Computed values

MACE-MPA-0 (machine-learned potential) predicts that orthorhombic Sr3La3Ga2O10 (strontium lanthanum gallium oxide) (Fmm2) has a volume of 14.9 Å³ per atom.
PBEsol predicts that rhombohedral ordered Cd0.5Zn0.5SiO3 (R3) has a volume of 9.8 Å³ per atom.
Stillinger-Weber (force field) predicts that CdZn4S4Se (R3m) (+0.75% biaxial strain in the (0001) plane) has a volume of 21.6 Å³ per atom.
PBEsol gives cubic CrSi (chromium silicide) (P2_13) ((001) biaxial strain, ε = +1%) a volume of 12.0 Å³ per atom. When unstrained CrSi (P213) is measured, the volume is 12.33 Å³/atom (diffraction).